## NdNiGa (Pnma)
DFT (r2SCAN) results
shear modulus: 32 GPa
E-modulus: 86 GPa

## SrCa2O3 (P-3m1), interstitial Cl
the study of a defect (r2SCAN, against HSE06's band edges) results
defect formation energy E_f (E_F at midgap, most favorable chemical potentials): 5.20 eV
formation energy of the interstitial with the Fermi level at midgap, referenced to the pure element: 3.25 eV

## Ba3ZnB5O10(PO4) (Pmn21)
an estimate of Ce³⁺'s light (r2SCAN+U ΔSCF and a learned potential's force constants, scaled to measurement) results
estimated E_em (Ce³⁺, 5d→4f): 3.86 eV

## nickel selenide (NiSe) (P4₂/m)
r2SCAN+rVV10 results
remark: with most of the surface rearranged
elongation of the equilibrium crystal habit: 1.07
ECS flatness: 1
relative area of the most exposed facet family in the Wulff construction: 32 %
area-averaged γ of the equilibrium crystal shape (ECS): 0.79 J/m^2
energy of formation for a particle 5 nanometres in size: -0.131 eV/atom
sphericity of the Wulff shape: 0.95

## Zr₇N₈ (P1̄)
DFT (r2SCAN) results
shear modulus: 153 GPa
E-modulus: 377 GPa

## Ho₂RhGe₂ (C2/m)
DFT (r2SCAN) results
volume per atom: 20.2 Å³/atom

## Pd₅Sn₃ (Cmmm)
DFT (r2SCAN) results
total magnetic moment per atom: 0.00 μB per atom

## cesium hexafluorouranate(V) (CsUF₆) (R3̄)
r2SCAN+rVV10 results
compression modulus: 20 GPa

## Mg15CdB144N16 (R3m)
hybrid DFT (HSE06) results
computed band gap E_g: 2.32 eV

## rhombohedral perovskite barium cerate
r2SCAN+rVV10 results
crystallographic density D_x: 6.36 g/cc
energy relative to the most stable decomposition products: -33 meV per atom
crystal binding energy relative to isolated atoms: 6.50 eV/atom
observed: BaCeO3 (tetragonal perovskite): density = 6.363 g/cm³ (theoretical density)

## boron carbide (B₁₃C₂)
DFT (r2SCAN) results
compression modulus: 229 GPa
observed: bulk modulus = 239 GPa (trigonal boron carbide, ordered, single crystal, 293 K, single-crystal XRD in diamond anvil cell)

## Nb₃Ga₂ (P4/mbm)
r2SCAN+rVV10 results
enthalpy of formation: -0.46 eV/atom